DFT results

| Formula | Symmetry | System | expt. | Method | Remark | Result |
|---|---|---|---|---|---|---|
| ordered GeS0.25Te0.75 | No. 8 | point defect V_Te^× (site 1 of 4), 32-atom simulation cell | - | DFT-HSE06 | - | computed largest gap near EF 0.615 eV; computed ε(lowest unoccupied) − ε(highest occupied) 0.615 eV |
| Pt3PdSe8 | - | neutral Pt-on-Pd antisite in a sheet, 48-atom cell | - | HSEsol | - | computed largest gap near EF 1.418 eV; computed ε(lowest unoccupied) − ε(highest occupied) 1.418 eV |
| β-TaNO | No. 14 | point defect P_N, 1 out of 16 | undoped TaNO (P21/c): band gap = 2.4 eV (powder, metal-loaded photocatalyst) | CAM-B3LYP | doubtful: the cell isn't fully relaxed | computed largest gap near EF 5.143 eV; computed ε(lowest unoccupied) − ε(highest occupied) 5.143 eV |
| In3Ga5P7As | No. 25 | point defect Pb_Ga (site 4 of 5), 1 out of 10 | - | N12 | - | computed largest gap near EF 0.442 eV; computed ε(lowest unoccupied) − ε(highest occupied) 0.000 eV |
| rubidium potassium cadmium phosphide (Rb2K2CdP2) | No. 166 | point defect Sr_Rb, 1 out of 8 | - | revM06 | doubtful | computed largest gap near EF 1.393 eV; computed ε(lowest unoccupied) − ε(highest occupied) 1.393 eV; total spin moment ms of the cell 1 Bohr magnetons |
| Tl3BS3 | No. 11 | point defect Al_B, 1 out of 4 | - | CAM-B3LYP | - | computed largest gap near EF 3.893 eV; computed ε(lowest unoccupied) − ε(highest occupied) 3.893 eV |
| ordered Rb0.75K0.25H | No. 221 | point defect O_H (next to 2 K and 4 Rb), 1 out of 16 | - | DFT-HSE06 | - | computed largest gap near EF 2.871 eV; computed ε(lowest unoccupied) − ε(highest occupied) 0.864 eV; total spin moment ms of the cell 1 Bohr magnetons; maximum site-projected spin moment 0.732 Bohr magnetons |
| SrZnC2N4 | No. 11 | point defect Ge_C (site 1 of 2), 1 out of 8 | - | LC-ωPBE | - | computed largest gap near EF 8.920 eV; computed ε(lowest unoccupied) − ε(highest occupied) 8.920 eV |
| titanium mercury chloride (Ti2HgCl4) | No. 2 | - | - | HSE06+D3(BJ) | - | computed largest gap near EF 0.617 eV; computed ε(lowest unoccupied) − ε(highest occupied) 0.617 eV |
| indium gallium aluminum antimonide (In3Ga2AlSb6) | No. 115 | point defect Tl_In (site 2 of 2), 1 out of 6 | - | DFT-HSE06 | - | computed largest gap near EF 0.444 eV; computed ε(lowest unoccupied) − ε(highest occupied) 0.444 eV |
| scheelite-type lutetium orthovanadate | No. 88 | point defect Dy_Lu, 1 out of 4 | undoped LuVO4 (I41/amd): band gap = 3.76 eV (optical absorption) | DFT-HSE06 | doubtful | computed largest gap near EF 4.172 eV; computed ε(lowest unoccupied) − ε(highest occupied) 4.172 eV |
| LaLuCu2O2Se2 | No. 99 | - | - | r2SCAN+D3(BJ) | - | computed largest gap near EF 1.560 eV; computed ε(lowest unoccupied) − ε(highest occupied) 1.560 eV |
| potassium aluminum sulfide (KAlS2) | No. 5 | point defect V_K^×, 32-atom simulation cell | - | DFT-HSE06 | - | computed largest gap near EF 4.375 eV; computed ε(lowest unoccupied) − ε(highest occupied) 0.000 eV |
| Cs2LiIrBr6 | P-3m1 | - | - | DFT-HSE06 | - | computed largest gap near EF 3.208 eV; computed ε(lowest unoccupied) − ε(highest occupied) 3.208 eV |
| perovskite YGaO3 | Pnma | Ba substituting for Y, 1 in 8 | - | DFT-HSE06 | - | computed largest gap near EF 4.663 eV; computed ε(lowest unoccupied) − ε(highest occupied) 0.330 eV; total spin moment ms of the cell 1 Bohr magnetons; maximum site-projected spin moment 0.273 Bohr magnetons |
| Pb4Sn4Se3Te5 | No. 8 | point defect V_Pb^× (site 1 of 3), 32-atom simulation cell | - | GAM | - | computed largest gap near EF 0.518 eV; computed ε(lowest unoccupied) − ε(highest occupied) 0.000 eV |
| lithium scandium nickel silicide (LiScNiSi) | No. 216 | point defect Pb_Si, 1 out of 8 | - | HISS | - | computed largest gap near EF 0.837 eV; computed ε(lowest unoccupied) − ε(highest occupied) 0.837 eV |
| V2Pt3S3Se7 | - | two-dimensional crystal | - | HSEsol | - | computed largest gap near EF 0.879 eV; computed ε(lowest unoccupied) − ε(highest occupied) 0.879 eV; maximum site-projected spin moment 1.249 Bohr magnetons |
| LiC2HO2 | No. 2 | point defect S_O (site 2 of 2), 1 out of 16 | - | DFT-HSE06 | doubtful: the cell isn't fully relaxed | computed largest gap near EF 3.025 eV; computed ε(lowest unoccupied) − ε(highest occupied) 3.025 eV |
| sodium silver zirconium selenide (NaAg3ZrSe4) | No. 215 | - | - | DFT-HSE06 | - | computed largest gap near EF 2.165 eV; computed ε(lowest unoccupied) − ε(highest occupied) 2.165 eV |
| Ba2ZnS3 | Pnma | - | band gap = 3.18 eV (powder, optical absorption spectrum) | DFT-PBEsol | - | computed largest gap near EF 1.833 eV; computed ε(lowest unoccupied) − ε(highest occupied) 1.833 eV |
| Cs2MoOBr5 | No. 107 | - | - | DFT-HSE06 | - | computed largest gap near EF 2.495 eV; computed ε(lowest unoccupied) − ε(highest occupied) 2.495 eV; maximum site-projected spin moment 0.480 Bohr magnetons |
| lithium strontium silver oxide (LiSr2AgO4) | No. 123 | point defect V_Ag^×, 32-atom simulation cell | - | DFT-r2SCAN | - | computed largest gap near EF 0.368 eV; computed ε(lowest unoccupied) − ε(highest occupied) 0.201 eV |
| Ga4AlP4Sb | No. 8 | - | - | PBEsol+D3(BJ) | - | computed largest gap near EF 0.745 eV; computed ε(lowest unoccupied) − ε(highest occupied) 0.745 eV |